DFT results

| compound | space group | system | functional | remark | result | experiment |
|---|---|---|---|---|---|---|
| 2H-AlN | - | - | HSE06 hybrid DFT | - | calculated min. direct gap 5.63 eV | band gap 6.2 eV (wurtzite, 298 K) |
| SiO2: α-quartz with 1 Al, 1 N and 1 H added, and 2 O and 1 Si removed, in charge state +2, structure 5cc724 | - | - | PBEsol | - | relative energy (starting structure = 0) -1.72 eV | - |
| Be2Al3As3I4 | P-42_1m | - | r²SCAN+rVV10 | - | atomic volume 27.2 Å^3/atom | - |
| gallium zirconium selenide GaZrSe | I4/mmm | - | r²SCAN+rVV10 | - | ρ_calc 6.98 g/cm^3; E_compound − E_competing phases 36 meV per atom; cohesive energy (E_coh) 5.00 eV atom⁻¹; density of states at the Fermi energy 0.39 per eV per atom | - |
| mercury beryllium sulfide HgBe15S16 | I-43m | - | r2SCAN meta-GGA | - | E_f -1.14 eV atom⁻¹ | - |
| Ca3La8N9H2(010) slab | C2/m | - | r²SCAN+rVV10 | - | E_vac − EF 2.34 eV | - |
| half-Heusler HfPdSn | - | - | r²SCAN+rVV10 | - | calculated bandgap 0.48 eV | - |
| CuSe | P-6m2 | - | r2SCAN meta-GGA | - | ρ_calc 5.95 g/cm^3; E_compound − E_competing phases 8 meV per atom; cohesive energy (E_coh) 3.39 eV atom⁻¹; density of states at the Fermi energy 0.29 per eV per atom | CuSe (P63/mmc): cohesive energy 603 kJ/mol (heats of formation); CuSe (klockmannite, P63/mmc): density 5.99 g/cm³ (natural mineral) |
| MoSe2, doped with 10^20 cm⁻³ Nb, grown at 1100 °C with anion share 0.7 | - | - | HSE06 defect energies with mass action | - | log10 p (cm^-3) 19.03; solute supersaturation Δμ -0.698 eV | - |
| iron silicide FeSi53 | F-43m | (111)-oriented surface | r2SCAN meta-GGA | - | specific surface energy 1.40 J/m2 | - |
| intermetallic LaY(10-12) slab | P-6m2 | - | DFT (PBE) | - | specific surface energy 0.86 J/m2 | - |
| Sc5CO4(101) slab | I4/m | - | r2SCAN meta-GGA | - | specific surface energy 1.67 J/m2 | - |
| Zn2CO4 | Pnma | - | HSE06 hybrid DFT | - | calculated min. direct gap 5.03 eV | - |
| intermetallic Ti4VSn3(0001) slab | P-31m | - | RPBE | - | Cl adsorption energy (RPBE) -2.07 eV; RPBE adsorption energy of OH -1.89 eV; DFT-RPBE adsorption energy of atomic chlorine minus that of OH -0.18 eV | - |
| AlB2-type ThNi2 | - | - | r²SCAN+rVV10 | - | net magnetization 0.00 μB/atom | - |
| thallium copper gallium chloride TlCu4Ga3Cl16 | Cc | - | HSE06 hybrid DFT | - | calculated bandgap 1.87 eV | - |
| crystal of WS2 grown at anion share 0.9 and a temperature of 1100 °C, with arsenic doping of 10^20.67 per cm³ | - | - | r²SCAN | - | log10 p (cm^-3) 20.66; acceptor ionization energy 0.110 eV; solute supersaturation Δμ 1.84 eV | - |
| Ca2IrB | P-3m1 | (10-10) surface | r2SCAN meta-GGA | - | E_vac − EF 2.13 eV | - |
| lutetium indium selenide Lu3InSe6 | C2/m | (001)-oriented surface, alternate slab termination | r²SCAN+rVV10 | may be polar | specific surface energy 0.61 J/m2 | - |
| Ta4SiSb2(110) slab | I4/mcm | - | r2SCAN meta-GGA | on (110), with the saddle 0.20 eV below the gas | dissociative adsorption barrier of gas-phase H2 (r2SCAN) 0.00 eV | - |
| AlHO | P2_13 | - | r2SCAN meta-GGA | - | calculated bandgap 5.98 eV | - |
| rubidium platinum hydride Rb2PtH6 | P-3m1 | - | r2SCAN meta-GGA | - | atomic volume 16.0 Å^3/atom | - |
| Tl2Cu2SiO4 | C2/c | - | r²SCAN+rVV10 | - | atomic volume 17.0 Å^3/atom | - |
| Pd on Pd(100) at +2% strain, at 350 K and 0.02 ML/s | - | - | PBE barriers and bonds in kinetic Monte Carlo | - | decimal logarithm of the island density per square centimetre 13.03; bare seed fraction at 1 ML 12.9 % | - |
| intermetallic La3IrIn(110) slab | Pm-3m | - | DFT (PBE) | - | specific surface energy 0.52 J/m2 | - |
| Ti3Nb2Si3 | P63/mcm | - | r2SCAN meta-GGA | - | atomic volume 16.0 Å^3/atom | - |
| intermetallic NaHf4PtPb2 | I4/mcm | - | r2SCAN meta-GGA | - | net magnetization 0.04 μB/atom | - |
| Cs3TaS4 | I-43m | - | r²SCAN+rVV10 | - | atomic volume 36.2 Å^3/atom | Cs3TaS4 (Pnma): volume 35.46 Å³/atom (153 K, diffraction) |
| sodium palladium hydride NaPdH | P4/mmm | - | r2SCAN meta-GGA | - | ρ_calc 5.24 g/cm^3; E_compound − E_competing phases 44 meV per atom; cohesive energy (E_coh) 2.73 eV atom⁻¹; density of states at the Fermi energy 0.13 per eV per atom | - |
| intermetallic Rh2TiSn | I4/mmm | - | r2SCAN meta-GGA | - | net magnetization 0.00 μB/atom | - |
| intermetallic Ca2SmNi2 | C2/m | - | DFT (PBEsol) | - | E_f -0.18 eV atom⁻¹ | - |
| Si: silicon with 2 Pd and 1 H added, in charge state −1, structure b8afb2 | - | - | PBEsol | - | relative energy (starting structure = 0) -0.63 eV | - |